Computed values

We ran optB88-vdW on PtCu2Al3 (Fmm2, no. 42) (remark: doubtful: it includes the strain energy of another functional's geometry) and found that its E_f is -0.30 eV per atom.
When FePtPdNi (Pmmm, no. 47) (under 8 GPa) is calculated with GGA-PBE, the lattice parameter a is 3.623 Å, the lattice parameter b is 3.798 Å, the c is 3.821 Å, the ρ is 13.14 g/cm3, the average nearest-neighbor distance is 2.625 Å and the minimum first-shell distance around Ni is 2.625 Å.
We ran GGA-PBE on Ti3MoSi3Ge (Pm, no. 6) (biaxial ε∥ = +1.5%, (001) plane) and found that its lattice parameter a is 5.093 Å, its lattice parameter b is 3.684 Å, its c is 6.961 Å, its ρ is 5.399 g/cm3, its average nearest-neighbor distance is 2.515 Å and its minimum first-shell distance around Mo is 2.580 Å.
We ran PET-OMat-S (machine-learned potential) on MoCrC2Se2 (P2/m, no. 10) and found that its E_f is 0.60 eV per atom.
When an isolated sheet of ordered W0.5Mo0.5S2 (uniaxial Δa/a0 = -1.5%, with a the shortest lattice vector) is calculated with SCAN, the electron affinity χ is 4.23 eV.
When Ba2TiOF6 (Cc, no. 9) (uniaxially strained by +3% along [010]) is calculated with GGA-PBEsol (remark: doubtful), the effective mass of electrons is 3.71 m_e.
When ordered LiTa0.5Nb0.5S3 (R3, no. 146) ((0001) plane strained biaxially by +2%, remaining dimensions unchanged) is calculated with GGA-PBE (remark: doubtful), the average electronic part of the relative permittivity is 13.10 and the directionally averaged long-wavelength refractive index is 3.620.
We ran SevenNet-0 (machine-learned potential) on zinc-blende CdTe (F-43m, no. 216) (under +3% shear between [110] and [001]) (remark: without LO-TO splitting) and found that its ω_max(Γ) is 127 cm-1. In the lab, unstrained CdTe (F-43m) shows a highest zone-centre phonon of 141 cm⁻¹ (Raman scattering).
When SnSi2O6 (C222, no. 21) (biaxial ε∥ = -1.5%, (100) plane) is calculated with MACE-MPA-0 (machine-learned potential), the mean atomic volume is 16.2 Å³ per atom.
We ran r²SCAN on HfSiO4 (R-3m, no. 166) ((0001) plane strained biaxially by +1.5%, remaining dimensions unchanged) (remark: doubtful) and found that its harmonic average of the effective mass of holes over crystal directions is 1.950 m_e.
When ordered Sn0.625Ge0.375 (Cm, no. 8) (uniaxially strained by +1% along [010]) is calculated with GGA-PBEsol, the mean atomic volume is 30.1 Å³ per atom.
When W6Cr7 (R-3m) (-0.75% biaxial strain in the (0001) plane) is calculated with GGA-PBE, the relative change in the (0001) interplanar spacing is 0.631 %.
We ran WC on tetragonal WSi2 (I4/mmm, no. 139) and found that its energy relative to the P6222 phase is -68.46 meV per atom.
When CuInSn2O6 (R3) is calculated with MACE-MPA-0 (machine-learned potential), the stiffness matrix element C44 is 34.48 GPa, the Poisson's ratio (Hill) is 0.320, the polycrystalline longitudinal sound velocity is 5.114 km/s, the polycrystalline shear wave velocity is 2.632 km/s and the Debye temperature from elastic constants is 375.2 K.
We ran GFN1-xTB (tight binding) on In6P4AsSb (Cm, no. 8) and found that its mean atomic volume is 27.9 Å³ per atom.
We ran GGA-PBEsol on HfNb2CN2 (Imm2, no. 44) (uniaxially strained by +2.4% along [010]) and found that its mean atomic volume is 11.2 Å³ per atom.
When quartz (SiO2) (P3221, no. 154) is calculated with PBEsol+D3(BJ) (remark: doubtful: it includes the strain energy of another functional's geometry), the E_f is -2.87 eV per atom. In experiments on it, the formation enthalpy is -910.7 kJ/mol (alpha quartz, single crystal, 298.15 K).
We ran GGA-PBE on an isolated sheet of MoSSe (biaxially strained in plane by +1%) and found that its frequency of the lowest Γ-point optical mode (negative values denote imaginary frequencies) is 198.4 cm-1.
We ran SevenNet-0 (machine-learned potential) on ordered Ba2Zn0.5Cd0.5Sn (R-3m, no. 166) (remark: without LO-TO splitting) and found that its ω_max(Γ) is 62 cm-1.
We ran GGA-PBE on MoReS6 (P4/m, no. 83) (under 6 GPa) and found that its density of states within about 0.2 eV of the Fermi energy is 0.340 states/eV per atom.
When NdCoGa3 (Pm-3m, no. 221) is calculated with GGA-PBE, the mean atomic volume is 17.9 Å³ per atom.
We ran r²SCAN on a sheet of In3Se2S (+0.5% biaxial strain in its plane) and found that its calculated band gap is 1.93 eV.
We ran optB88-vdW on VReS3Se (P3m1, no. 156) and found that its net magnetization is 0.18 μ_B/atom.
When SrAl2Si2 (P-3m1, no. 164) (biaxial ε∥ = -3%, (0001) plane) is calculated with PBE+D3(BJ), the calculated band gap is 0.00 eV.